DFT results

HgAl3 (P-6m2)
functional: PET-MAD-S 1.6 (machine-learned potential)
heat of formation: 0.2 eV per atom

CuSe (Pmmn)
functional: MACE-MPA-0 (machine-learned potential)
remark: doubtful: it includes the strain energy of another functional's geometry
heat of formation: 0.0 eV per atom
measured: CuSe (P63/mmc): formation enthalpy -39.5 kJ/mol (298 K)

SrCaF4 (Imma)
functional: PBEsol
heat of formation: -4.0 eV per atom

SnCdGe2N4 (Cm)
functional: vdW-DF
remark: doubtful: it includes the strain energy of another functional's geometry
heat of formation: 0.2 eV per atom

InAlN2 (No. 160)
functional: PBEsol
remark: doubtful: it includes the strain energy of another functional's geometry
heat of formation: -0.6 eV per atom

LaTiO2Se (No. 123)
functional: MACE-MPA-0 (machine-learned potential)
heat of formation: -2.4 eV per atom

Zr4SSeTe6 (No. 6)
functional: rev-vdW-DF2
heat of formation: -0.9 eV per atom

PtSi (No. 186)
functional: r²SCAN
heat of formation: -0.4 eV per atom
measured: PtSi (Pnma): formation enthalpy -120 kJ/mol (298.15 K)